With HSE06, we obtain for orthorhombic Cs$_{2}$Al$_{2}$As$_{2}$O$_{7}$ in No. 44 a calculated lowest direct bandgap of 4.95 eV. With PBE, we obtain for LiVF6 in Fm-3m a calculated lowest direct bandgap of 3.02 eV. With HSE06, we obtain for anatase-type TaON a calculated lowest direct bandgap of 3.06 eV. As measured, TaON (C2/m) has a smallest direct gap of 2.59 eV (powder, optical). Calculations on tetragonal BaTaPN$_{4}$ in No. 82 with HSE06 yield a calculated lowest direct bandgap of 3.84 eV. Calculations on CsNaSrI4 in Imma with r2SCAN yield a calculated lowest direct bandgap of 4.12 eV. Calculations on orthorhombic RbAsO$_{2}$ in No. 57 with PBE yield a calculated lowest direct bandgap of 3.99 eV. Calculations on orthorhombic lithium molybdenum oxide Li$_{2}$MoO$_{4}$ in No. 63 with PBE yield a calculated lowest direct bandgap of 4.13 eV. With r2SCAN+rVV10, we obtain for LuBiO2Cl2 in P4/nmm a calculated lowest direct bandgap of 4.06 eV. Calculations on triclinic NaGaSe$_{2}$S$_{2}$ in No. 1 with HSE06 yield a calculated lowest direct bandgap of 2.35 eV. Calculations on monoclinic NaCaSiO$_{3}$(OH) in No. 4 with HSE06 yield a calculated lowest direct bandgap of 6.29 eV. Calculations on tetragonal barium selenide BaSe$_{3}$ in No. 113 with HSE06 yield a calculated lowest direct bandgap of 1.99 eV, a ρ of 5.40 g/cm³ and an energy above the convex hull of competing phases of 0 meV/atom. In the lab, it shows a smallest direct gap of 1.7 eV (powder, optical absorption edge) and a density of 5.52 g/cm³ (BaS3 type, X-ray powder diffraction). With HSE06, we obtain for CrWO4 in C2/m a calculated lowest direct bandgap of 2.02 eV. Calculations on triclinic LiCo$_{2}$GeO$_{5}$ in No. 2 with r2SCAN+U yield a calculated lowest direct bandgap of 2.44 eV. Calculations on orthorhombic RbFeOF$_{2}$ in No. 46 with r2SCAN+U yield a calculated lowest direct bandgap of 3.09 eV. With HSE06, we obtain for monoclinic sodium copper selenide Na$_{2}$Cu$_{8}$Se$_{5}$ in No. 5 a calculated lowest direct bandgap of 0.95 eV, a ρ of 5.78 g/cm³ and an energy above the convex hull of competing phases of 36 meV/atom. Calculations on rhombohedral LiLaP$_{2}$Se$_{6}$ in No. 146 with HSE06 yield a calculated lowest direct bandgap of 2.83 eV.